Calculated properties

C$_{13}$H$_{9}$BrN$_{2}$ in P$\bar{1}$, No. 2; r2SCAN+rVV10; average volume per atom: 10.8 Å³/atom
InPO$_{4}$·H$_{2}$O in P$\bar{1}$, No. 2; r²SCAN; average volume per atom: 10.3 Å³/atom; vs observed: volume 10.28 Å³/atom (diffraction)
MnAuPaO$_{6}$ in P4$_{2}$nm, No. 102; r2SCAN+U; average volume per atom: 12.9 Å³/atom
RuRhPt in Pmmn, No. 59; r²SCAN; average volume per atom: 14.2 Å³/atom
SnSb2F8 in C2/m; r2SCAN+rVV10; average volume per atom: 16.4 Å³/atom
Ba$_{3}$Cu$_{4}$Al$_{2}$ in C2/m, No. 12; r²SCAN; average volume per atom: 26.1 Å³/atom
BaSrInNbO$_{6}$ in F$\bar{4}$3m, No. 216; r²SCAN; average volume per atom: 14.0 Å³/atom
MgRuP in P4/nmm, No. 129; r²SCAN; average volume per atom: 15.6 Å³/atom
MgNbB4 in Immm; r²SCAN; average volume per atom: 9.3 Å³/atom
TiPt$_{3}$Al in C2/c, No. 15; r²SCAN; average volume per atom: 15.0 Å³/atom
Cs4Rb2ZnCoO5 in Cm; r2SCAN+U; average volume per atom: 24.1 Å³/atom
ordered W$_{0.25}$Mo$_{0.75}$TeSe in P3m1, No. 156; r2SCAN+rVV10; average volume per atom: 23.0 Å³/atom
TlBa$_{2}$Cr$_{2}$F$_{11}$ in I4/mmm, No. 139; r2SCAN+U; average volume per atom: 16.7 Å³/atom
Zr$_{4}$NiCu in P4/mcc, No. 124; r²SCAN; average volume per atom: 18.7 Å³/atom
LaFeAl$_{3}$ in Pm$\bar{3}$m, No. 221; r²SCAN; average volume per atom: 19.3 Å³/atom
CdBiSb in C2; r2SCAN+rVV10; average volume per atom: 30.7 Å³/atom
BaRu$_{2}$Al$_{9}$ in P6/mmm, No. 191; r²SCAN; average volume per atom: 19.3 Å³/atom
CrFe$_{3}$Rh$_{6}$ in P2$_{1}$/m, No. 11; r²SCAN; average volume per atom: 13.5 Å³/atom
Y$_{5}$Al$_{2}$Sb in I4/mcm, No. 140; r²SCAN; average volume per atom: 27.2 Å³/atom
BiPdSe in F-43m; r²SCAN; average volume per atom: 23.5 Å³/atom
FePtSe$_{4}$ in C2/m, No. 12; r2SCAN+rVV10; average volume per atom: 20.2 Å³/atom
LaAcFeN$_{3}$ in P2$_{1}$/m, No. 11; r²SCAN; average volume per atom: 17.9 Å³/atom
Na$_{6}$SbF$_{12}$ in R$\bar{3}$, No. 148; r²SCAN; average volume per atom: 14.3 Å³/atom
YUAsO in P4/nmm, No. 129; r²SCAN; average volume per atom: 20.3 Å³/atom